* CuAl4Si (R-3m): PET-OMat-S (machine-learned potential) Voigt–Reuss–Hill shear modulus 30.71 GPa, Hill Young's modulus E_H 81.72 GPa, elastic constant C11 128.6 GPa, elastic constant C12 62.01 GPa, elastic constant C13 53.16 GPa, elastic constant C33 129.9 GPa
* ordered GaP0.6As0.4 (Cm, No. 8): MACE-MPA-0 (machine-learned potential) Voigt–Reuss–Hill shear modulus 41.51 GPa, Hill Young's modulus E_H 105.5 GPa, isotropic Poisson ratio (VRH) 0.271, Vickers hardness (empirical model) 6.268 GPa, longitudinal acoustic velocity (polycrystalline average) 5.429 km s⁻¹, transverse wave speed c_T in a polycrystalline solid 3.043 km s⁻¹
* Al2 Ga3 In1 P6 (C222, No. 21): PET-OMAD-S+D3(BJ) (machine-learned potential) Voigt–Reuss–Hill shear modulus 40.07 GPa, Hill Young's modulus E_H 103.5 GPa, isotropic Poisson ratio (VRH) 0.291, Vickers hardness (empirical model) 6.050 GPa, longitudinal acoustic velocity (polycrystalline average) 5.973 km s⁻¹, transverse wave speed c_T in a polycrystalline solid 3.243 km s⁻¹
* Al5 Cu1 Mo1 Nb1 (Pmm2, No. 25): MACE-MPA-0 (machine-learned potential) Voigt–Reuss–Hill shear modulus 83.95 GPa, Hill Young's modulus E_H 213.4 GPa, isotropic Poisson ratio (VRH) 0.271, longitudinal acoustic velocity (polycrystalline average) 7.044 km s⁻¹, transverse wave speed c_T in a polycrystalline solid 3.947 km s⁻¹, Debye temperature from elastic constants 531.3 K
* Hf1 O4 Si1 (P63mc, No. 186): DFT-PBEsol Voigt–Reuss–Hill shear modulus 22.06 GPa, Hill Young's modulus E_H 62.12 GPa, elastic constant C11 145.6 GPa, elastic constant C12 101.0 GPa, elastic constant C13 93.74 GPa [expt.: Hf1 O4 Si1 (I41/amd): Young's modulus 297 GPa (powder, nanoindentation)]
* Cu3 Hg1 S3 Te1 (R3m, No. 160): SevenNet-l3i5 (machine-learned potential) Voigt–Reuss–Hill shear modulus 7.24 GPa, Hill Young's modulus E_H 20.99 GPa, elastic constant C11 84.66 GPa, elastic constant C12 61.32 GPa, elastic constant C13 58.93 GPa, elastic constant C33 105.7 GPa
* hexagonal close-packed Ba, started as hcp: PET-OMAD-S (machine-learned potential) Voigt–Reuss–Hill shear modulus 4.36 GPa, Hill Young's modulus E_H 10.72 GPa, energy relative to bcc -0.65 meV/atom, isotropic Poisson ratio (VRH) 0.230, longitudinal acoustic velocity (polycrystalline average) 1.783 km s⁻¹, transverse wave speed c_T in a polycrystalline solid 1.056 km s⁻¹ [expt.: Ba (Im-3m): longitudinal speed of sound 2080 m/s (295 K); Ba (W type (bcc), Im-3m): transverse speed of sound 1160 m/s; Ba (bcc, Im-3m): shear modulus 4.9 GPa, Young's modulus 12.8 GPa (300 K, annealed), Poisson's ratio 0.28]
* Hg4SSe3 (P-4m2): Stillinger-Weber (force field) Voigt–Reuss–Hill shear modulus 19.97 GPa, Hill Young's modulus E_H 53.46 GPa, elastic constant C11 84.54 GPa, elastic constant C12 36.17 GPa, elastic constant C13 45.27 GPa, elastic constant C33 75.12 GPa
* Al2 Cu1 Se4 (I-42m, No. 121): PET-OMAD-S (machine-learned potential) Voigt–Reuss–Hill shear modulus 14.65 GPa, Hill Young's modulus E_H 39.24 GPa, elastic constant C11 56.87 GPa, elastic constant C12 44.74 GPa, elastic constant C13 28.05 GPa, elastic constant C33 53.70 GPa
* Y2Au2Zn (Cmmm): PET-MAD-S 1.6 (machine-learned potential) Voigt–Reuss–Hill shear modulus 29.86 GPa, Hill Young's modulus E_H 79.44 GPa, isotropic Poisson ratio (VRH) 0.330, longitudinal acoustic velocity (polycrystalline average) 3.533 km s⁻¹, transverse wave speed c_T in a polycrystalline solid 1.780 km s⁻¹, Debye temperature from elastic constants 210.6 K
* Au2 Hg1 S2 Se2 Si1 (C2, No. 5): PET-OMat-S (machine-learned potential) Voigt–Reuss–Hill shear modulus 4.95 GPa, Hill Young's modulus E_H 12.19 GPa, isotropic Poisson ratio (VRH) 0.232, longitudinal acoustic velocity (polycrystalline average) 1.524 km s⁻¹, transverse wave speed c_T in a polycrystalline solid 0.900 km s⁻¹, Debye temperature from elastic constants 96.95 K
* K4 Ni1 P2 S8 (P-1, No. 2): DFT-PBEsol Voigt–Reuss–Hill shear modulus 7.04 GPa, Hill Young's modulus E_H 18.21 GPa, isotropic Poisson ratio (VRH) 0.293, longitudinal acoustic velocity (polycrystalline average) 3.216 km s⁻¹, transverse wave speed c_T in a polycrystalline solid 1.738 km s⁻¹